Computed values

DFT-LDA run on C2H5F6N2Bi (space group #14) finished: electron effective mass = 1.89 m_e
mTASK run on Ag1 S1 Se1 Y1 (space group #4), P = 8 GPa finished: computed band gap = 1.86 eV
DFT (PBEsol) run on Ga2AsSb (space group R3m), +1% biaxial strain in the (10-10) plane finished: lattice constant c = 41.24 Å, density = 5.377 g/cm³, mean distance to the nearest neighbour = 2.525 Å, shortest distance from Ga to its first shell of neighbours = 2.463 Å, longest distance from Ga to its first shell of neighbours = 2.670 Å, strain normal to the (10-10) plane = -0.641 %
r²SCAN+D3(BJ) run on SnS2 (space group R-3m), +1.5% biaxial strain in the (10-10) plane, other dimensions held finished: energy relative to the unstrained cell = 2.650 meV/atom, mean in-plane stress, positive in tension = 1.275 GPa
DFT-LDA run on Cr1 P1 Ti1 (space group #189) finished: density of states within about 0.2 eV of the Fermi level = 0.560 states/eV per atom
DFT-LDA run on Pb (space group #223) finished: computed band gap = 0.00 eV [experiment: Pb (Fm-3m): band gap 0 eV (a metal, no gap)]
r2SCAN meta-GGA run on Mg1 O4 V2 (space group #160) (remark: not the ground state) finished: formation energy = -2.76 eV/atom
DFT (PBEsol) run on F3 H6 Mn1 O3 (space group #160) finished: magnetic moment = 0.31 μB/atom
PET-OMat-S (machine-learned potential) run on Sn1 Ti2 (space group #194), +2.4% biaxial strain parallel to (10-10) finished: energy relative to the unstrained cell = 12.34 meV/atom, mean in-plane stress, positive in tension = 4.281 GPa
r2SCAN meta-GGA run on Sc2SiSe (space group R-3m), +3% uniaxial strain along [11-20] finished: lattice constant c = 19.20 Å, density = 3.893 g/cm³, mean distance to the nearest neighbour = 2.714 Å, shortest distance from Sc to its first shell of neighbours = 2.690 Å, longest distance from Sc to its first shell of neighbours = 2.830 Å, mean transverse strain = -0.781 %
r2SCAN meta-GGA run on LaCoGe (space group P4/nmm) (remark: doubtful: it relaxed to a cell whose proportions differ from the given one's by over 8%) finished: volume = 21.1 Å³/atom [experiment: volume 20.60 Å³/atom (diffraction)]
r2SCAN meta-GGA run on La2Zr2O7 (space group Fd-3m), +2.4% biaxial strain in the (111) plane, other dimensions held (remark: doubtful) finished: hole mass (harmonic mean over directions) = 0.905 m_e
SevenNet-l3i5 (machine-learned potential) run on Mn5FePt2Ni8 (space group P-1), -1% biaxial strain in the (001) plane finished: energy relative to the unstrained cell = 1.633 meV/atom, mean in-plane stress, positive in tension = -2.170 GPa
r²SCAN+D3(BJ) run on Nb1 S4 Se4 W3 (space group #187) finished: formation energy = -0.85 eV/atom
TASK run on Pt5S8Se2 (space group P-3m1), at 2 GPa finished: computed smallest direct gap = 0.918 eV
HSE06 hybrid DFT run on Cd5 Hg2 S4 Se3 (space group #160) finished: formation energy = -0.60 eV/atom